Mo2S3Se (space group P3m1), +3.6% uniaxial strain along [1-100], other dimensions held
functional: PBE+D3(BJ)
nearest-neighbor distance averaged over all atoms: 2.427 Å
shortest bond length from S to its first coordination sphere: 2.402 Å
distance from sulfur to the furthest atom in its first coordination sphere: 2.438 Å

Mg₂PI (space group R3m)
functional: PBE+D3(BJ)
crystallographic density Dx: 2.951 g/cm3
nearest-neighbor distance averaged over all atoms: 2.534 Å
lattice parameter a: 4.285 Å
c-axis length: 21.92 Å
average distance from the I site to its 3 nearest neighbors: 2.903 Å

LiNi2Sn (space group Fm-3m), -1% biaxial strain in the (110) plane
functional: PBEsol+SOC
DOS near EF (about ±0.2 eV): 0.630 states/eV per atom
mean magnitude of the group velocity on the Fermi surface: 5.188 10⁵ m/s

LiTaRu₂ (space group Fm3̄m)
functional: MACE-MPA-0 (machine-learned potential)
longitudinal acoustic velocity (polycrystalline average): 4.962 km/s
aggregate shear-wave velocity VS: 2.678 km/s
ΘD (elastic): 366.0 K

GaAlNSb (space group P6̄m2)
functional: SevenNet-0 (machine-learned potential)
lowest zone-center optical phonon frequency (negative if imaginary): -285.7 cm⁻¹

Pb2Hf2N3F3 (space group Pmmm)
functional: r2SCAN+rVV10
volume: 14.6 Å^3/atom

Ag₂Co₂AlGaO₆ (space group Pmm2), under biaxial strain of +1.2% in the (001) plane
functional: DFT (PBE)
remark: not the ground state
distance from gallium to the furthest atom in its first coordination sphere: 1.996 Å
strain component in the direction normal to (001): -1.142 %

AuNiSn₂ (space group P6̄m2), under biaxial strain of -2.4% in the (0001) plane
functional: DFT (PBE)
DOS near EF (about ±0.2 eV): 0.392 states/eV per atom
energy relative to the unstrained structure: 10.70 meV/atom
mean in-plane stress (negative in compression): -3.493 GPa

Sb2FeGaO6 (space group R3), -1% biaxial strain in the (0001) plane
functional: DFT (PBEsol)
volume: 12.2 Å^3/atom

Sr₃Eu₂Rh₁₄B₁₀ (space group Fmmm)
functional: PBE+U
largest atomic spin magnetic moment: 6.710 Bohr magnetons

Ba₂BiTaO₆ (space group Pmm2)
functional: LAK
calculated band-gap energy: 2.29 eV
experiment: Ba2BiTaO6 (R-3): band gap = 3.2 eV (film, 40 nm, optical absorption)

rutile GeO₂ (space group P4₂/mnm), uniaxial strain ∥ [001]: -1%
functional: rigid-ion Morse (force field)
remark: without LO-TO splitting
highest phonon wavenumber at q = 0 (without LO–TO splitting): 978 cm⁻¹
experiment: unstrained GeO2 (rutile-type, P42/mnm): highest zone-centre phonon = 873 cm⁻¹ (300 K, micro-Raman spectroscopy)

ZrMoN₂ (space group P3̄m1), under biaxial strain of +1% in the (0001) plane
functional: DFT (PBE)
volume: 11.3 Å^3/atom

BaSrTi₂O₆ (space group Fm3̄m), (001) plane strained biaxially by +3%, remaining dimensions unchanged
functional: DFT-LDA
remark: doubtful
energy relative to the unstrained structure: 27.95 meV/atom

Al5InTe3Se3, sheet
functional: DFT-LDA
electron effective mass m*: 0.33 m0

MoSTe, sheet, -1% uniaxial strain along a shortest lattice vector
functional: DFT (r2SCAN)
remark: doubtful
VBM depth below vacuum: 6.05 eV

ZnCdAl (space group P4mm), -2% uniaxial strain along [110]
functional: DFT-LDA
DOS near EF (about ±0.2 eV): 0.254 states/eV per atom
mean magnitude of the group velocity on the Fermi surface: 10.83 10⁵ m/s
energy relative to the unstrained structure: 2.276 meV/atom
uniaxial stress σ (positive in tension): -2.368 GPa

AuAgAl (space group R3m)
functional: DFT (r2SCAN)
volume: 16.8 Å^3/atom

LaYAl₂O₆ (space group P4/mmm)
functional: DFT (r2SCAN)
remark: doubtful: it includes the strain energy of another functional's geometry
formation energy from the elements: -3.63 eV atom⁻¹

Ga₅AlN₄P₂ (space group Cm)
functional: DFT (PBE)
volume: 14.3 Å^3/atom

HfTiN (space group Pm)
functional: PET-OMat-S (machine-learned potential)
volume: 14.0 Å^3/atom

Bi2OSe2 (space group P4/nmm)
functional: PBE+D3(BJ)
volume: 23.8 Å^3/atom

Cd (space group Im3̄m)
functional: r2SCAN+D3(BJ)
remark: doubtful: it includes the strain energy of another functional's geometry
energy relative to hcp: 99.12 meV/atom

rock-salt CsCl
functional: PBE+D3
remark: doubtful
calculated smallest valence-to-conduction band gap at the same k-point: 5.162 eV
experiment: CsCl (Pm-3m): band gap = 8.3 eV